First-principles data

With DFT-PBEsol, we obtain for FeIr2Ga (Fm-3m) (at 6 GPa) a magnetic moment per atom of 1.05 Bohr magnetons per atom.
Calculations on IrAlO$_4$ (iridium aluminum oxide) (I4$_1$md, No. 109) with MN15-L yield a mean density of states in a window of roughly ±0.4 eV centred on E$_F$ of 0.281 states/eV per atom.
Calculations on Rb$_2$HgSe$_2$ (rubidium mercury selenide) (C2/m, No. 12) (on the lattice of Cs2HgSe2) with GW (G0W0 from HSE06) yield a calculated energy band gap of 3.39 eV.
With DFT-r2SCAN, we obtain for AlHf2NbO8 (I-4m2) an average volume per atom of 12.0 Å3/atom.
Calculations on Ba$_5$Bi$_2$OTe (P4/mmm, No. 123) with DFT-HSE06 yield an a of 5.238 Å, a length of lattice vector c of 12.89 Å, a crystal density of 5.861 g cm⁻³ and a ⟨d$_{NN}$⟩ of 3.170 Å.
With DFT-PBEsol, we obtain for intermetallic Sc$_2$Rh$_4$ZnIn (R$\bar{3}$m, No. 166) a second-order elastic constant C$_{33}$ of 284.1 GPa, a second-order elastic constant C$_{44}$ of 66.89 GPa, a ν$_H$ of 0.312, an isotropic aggregate V$_P$ of 5.386 km/s, a v$_t$ (polycrystal) of 2.818 km/s and a Debye temperature from elastic constants of 378.0 K.
With SevenNet-l3i5 (machine-learned potential), we obtain for intermetallic Hf$_3$Sn$_2$ (P4/mbm, No. 127) (remark: without LO-TO splitting) a highest Γ-point phonon frequency of 212 cm-1.
With DFT (LDA), we obtain for Pb$_3$Cd$_2$S$_5$ (lead cadmium sulfide) (I4/mmm, No. 139) (-0.75% biaxial strain in the (100) plane) a calculated energy band gap of 0.36 eV.
Calculations on C$_4$H$_7$BrINTe$_2$ (Cc, No. 9) (at 3 GPa) with DFT-PBEsol yield an average volume per atom of 13.3 Å3/atom.
With DFT-r2SCAN, we obtain for NaNbWO$_6$ (sodium niobium tungsten oxide) (P$\bar{4}$2$_1$m, No. 113) (remark: doubtful) a m$_e$* of 0.90 m_e.
As measured, SrPbO3 (Pnma) has a formation enthalpy of -949.4 kJ/mol (powder, 298.15 K, isoperibol solution calorimetry in 6M HCl). Calculations on SrPbO3 (R-3c) with DFT-HSE06 yield a formation energy per atom of -1.69 eV/atom.
Calculations on intermetallic HfAuGa (P$\bar{6}$2m, No. 189) with MACE-MPA-0 (machine-learned potential) yield an average volume per atom of 18.2 Å3/atom.
With DFT-PBEsol, we obtain for GaAlPAs (Pmm2, No. 25) (at 1.5 GPa) a static ε$_r$ of 12.2.
With DFT-PBEsol, we obtain for InB4N5 (I-4) a second-order elastic constant C$_{13}$ of 191.4 GPa, a second-order elastic constant C$_{33}$ of 555.2 GPa, a second-order elastic constant C$_{44}$ of 262.2 GPa, a ν$_H$ of 0.211, an isotropic aggregate V$_P$ of 10.71 km/s and a v$_t$ (polycrystal) of 6.484 km/s.
Calculations on Co$_4$P$_4$Se$_3$S (R3, No. 146) with DFT-HSE06 yield an a of 7.793 Å, a length of lattice vector c of 9.576 Å, a crystal density of 6.217 g cm⁻³, a ⟨d$_{NN}$⟩ of 2.237 Å, a distance from selenium to the closest atom in its first coordination shell of 2.264 Å and a largest Se–ligand distance in the first coordination shell of 2.354 Å.
Calculations on MoO2 (Pbcn) with DFT-r2SCAN yield a mean density of states in a window of roughly ±0.4 eV centred on E$_F$ of 0.348 states/eV per atom and an energy per atom referenced to the Pa$\bar{3}$ structure of -129.9 meV atom⁻¹.
Calculations on intermetallic AuAg$_4$CuSn$_4$ (Pm, No. 6) with SevenNet-l3i5 (machine-learned potential) yield an average volume per atom of 22.0 Å3/atom.
With PBEsol+DMFT, we obtain for TaNb$_2$Si$_6$ (tantalum niobium silicide) (P1, No. 1) a highest long-lived on-site d-electron moment in the paramagnetic (PM) phase of 0.067 μ_B, a highest instantaneous on-site magnetic moment of the d electrons of 1.710 μ_B and a quasiparticle mass enhancement factor m*/m$_b$ of 1.043.
With mBEEF, we obtain for UCdO4 (R-3m) (+4.5% biaxial strain in the (0001) plane, other dimensions held) (remark: doubtful: the result may have an error that comes from the set-up or the analysis) a m$_e$* of 4.29 m_e.
Calculations on Cr$_4$NiGaS$_8$ (chromium nickel gallium sulfide) (F$\bar{4}$3m, No. 216) with DFT-r2SCAN (remark: doubtful: the run may have ended in a false, metastable or unconverged electronic or spin state) yield a magnetic moment per atom of 0.93 Bohr magnetons per atom.
With DFT-r2SCAN, we obtain for Pb$_3$SnZn$_2$Te$_6$ (lead tin zinc telluride) (P3m1, No. 156) a mean density of states in a window of roughly ±0.4 eV centred on E$_F$ of 0.168 states/eV per atom.
With DFT-r2SCAN, we obtain for Pb$_3$ZrTi$_2$O$_9$ (lead zirconium titanium oxide) (Pm, No. 6) (+2.4% uniaxial strain along [001]) an a of 5.765 Å, a lattice constant b of 3.976 Å, a length of lattice vector c of 9.199 Å, a crystal density of 7.811 g cm⁻³, a ⟨d$_{NN}$⟩ of 2.026 Å and a distance from zirconium to the closest atom in its first coordination shell of 2.014 Å.
Calculations on Pb$_3$CdS$_4$ (lead cadmium sulfide) (Imma, No. 74) with DFT-PBEsol yield a directionally averaged hole effective mass (harmonic mean) of 0.214 m_e and a configurational energy (P4/mmm ordering taken as zero) of -11.45 meV atom⁻¹.
Calculations on Cd7Sn2 (P-31m) (on the lattice of In7Sn2) with DFT (LDA) yield a mean density of states in a window of roughly ±0.2 eV centred on E$_F$ of 0.410 states/eV per atom.
Calculations on Ag2InSeS2 (Cc) (+3% biaxial strain in the (001) plane, other dimensions held) with WC (remark: doubtful: the average over energy may be far from the value at the Fermi level itself, and can even change the other way) yield a mean density of states in a window of roughly ±0.4 eV centred on E$_F$ of 0.519 states/eV per atom.
Measurements on La2NiO4 (P42/ncm) find an ordered moment of 1.7 μB (for Ni, roughly). With DFT (LDA), we obtain for La$_2$NiO$_4$ (lanthanum nickel oxide) (I4/mmm, No. 139) a max. atomic spin moment m$_s$ of 1.042 μ_B.
In the lab, Sc2O3 (Ia-3) shows a volume of 11.96 Å³/atom (diffraction). Calculations on scandium(III) oxide (C2/m, No. 12) with DFT-r2SCAN yield an average volume per atom of 12.1 Å3/atom.
With DFT-r2SCAN, we obtain for SrCu$_2$AsF$_8$ (P$\bar{1}$, No. 2) a crystal density of 4.467 g cm⁻³, a ⟨d$_{NN}$⟩ of 2.026 Å, an a of 4.300 Å, a lattice constant b of 5.151 Å, a length of lattice vector c of 7.477 Å and an average of the 8 shortest interatomic distances from the As site of 2.297 Å.
Experimentally, NiMoO4 (C2/m) has an ordered moment of 1.62 μB (for Ni, 1.5 K, neutron powder diffraction). With MS2, we obtain for wolframite-type nickel(II) molybdate a max. atomic spin moment m$_s$ of 1.644 μ_B.
Calculations on intermetallic W$_2$Ru$_7$Co (P3m1, No. 156) with DFT (LDA) yield a magnetic moment per atom of 0.03 Bohr magnetons per atom.
With PBEsol+DMFT, we obtain for Mn$_2$FeCoO$_4$ (manganese iron cobalt oxide) (I$\bar{4}$, No. 82) (remark: not the ground state) a calculated energy band gap of 1.38 eV.
With DFT-PBEsol, we obtain for TiPt3SiGe (P-6m2) a magnetic moment per atom of 0.08 Bohr magnetons per atom.